PBEsol predicts that Zn8Se4Te3S [R3m] has a volume per atom of 24 Å³ per atom.
PET-MAD-S 1.6 (machine-learned potential) gives CaTiF6 [#225] a volume per atom of 17 Å³ per atom. Measurements on CaTiF6 (R-3m) find a volume of 16.99 Å³/atom (diffraction).
HSE06 predicts that LiFeTi2O6 [#146] (remark: not the ground state) has a volume per atom of 10 Å³ per atom.
r2SCAN+rVV10 gives SrTl2S2 [R-3m] a volume per atom of 29 Å³ per atom.
r2SCAN predicts that TaMn3Cr2 [Cmmm] (remark: doubtful) has a volume per atom of 15 Å³ per atom.
SevenNet-0 (machine-learned potential) predicts that Fe6Al3InSi6 [#1] has a volume per atom of 13 Å³ per atom.
PBEsol predicts that Pd2PtNi5 [#65] has a volume per atom of 12 Å³ per atom.
r2SCAN predicts that TlInF3 [I4/mmm] has a volume per atom of 19 Å³ per atom.
r2SCAN predicts that Ga2Al2As3Sb [#35] has a volume per atom of 24 Å³ per atom.
r2SCAN gives CdTaCu4 [#216] a volume per atom of 14 Å³ per atom.
r2SCAN gives Cd2HgTe3 [#36] a volume per atom of 35 Å³ per atom.
HSE06 gives Ga2Al2PSb2As [Pmm2] a volume per atom of 25 Å³ per atom.
r2SCAN gives PtNiCu2 [#99] (remark: doubtful) a volume per atom of 12 Å³ per atom.
SevenNet-l3i5 (machine-learned potential) predicts that CuI2Br [#11] has a volume per atom of 34 Å³ per atom.
PBEsol predicts that MgYAl [#189] has a volume per atom of 23 Å³ per atom.
MACE-MPA-0 (machine-learned potential) gives Ni6InSn [#187] a volume per atom of 13 Å³ per atom.
r2SCAN gives CaY2Zn2 [P4/mbm] a volume per atom of 26 Å³ per atom.
r2SCAN gives AgCuAu2Sn2 [#71] a volume per atom of 19 Å³ per atom.
r2SCAN gives Fe3Ni4 [#71] a volume per atom of 11 Å³ per atom.
PBEsol predicts that V3P [I-4] has a volume per atom of 12 Å³ per atom.
PBEsol gives Hf4AlGaN2 [P2/m] a volume per atom of 15 Å³ per atom.
PET-OMAD-S (machine-learned potential) predicts that Ti6SnSb2 [#189] has a volume per atom of 18 Å³ per atom.
r2SCAN gives TaMo3 [P4/nmm] a volume per atom of 16 Å³ per atom.
PBEsol gives Pd8Ag5Au [#12] a volume per atom of 15 Å³ per atom.
SevenNet-0 (machine-learned potential) gives Pd8In [I4/mmm] a volume per atom of 16 Å³ per atom.
r2SCAN predicts that Nb2Mn3Al [P63/mmc] has a volume per atom of 14 Å³ per atom.
PBEsol gives Ni2AuIn [Fm-3m] a volume per atom of 14 Å³ per atom.
r2SCAN gives TiNb3C3 [#160] a volume per atom of 12 Å³ per atom.
r2SCAN predicts that Mg2CdHgSe4 [#8] has a volume per atom of 28 Å³ per atom.
r2SCAN gives AgCuNiSn [R-3m] a volume per atom of 15 Å³ per atom.
PBEsol predicts that Ba6Sr8Ca [#148] has a volume per atom of 54 Å³ per atom.
r2SCAN gives NbV5 [#164] a volume per atom of 14 Å³ per atom.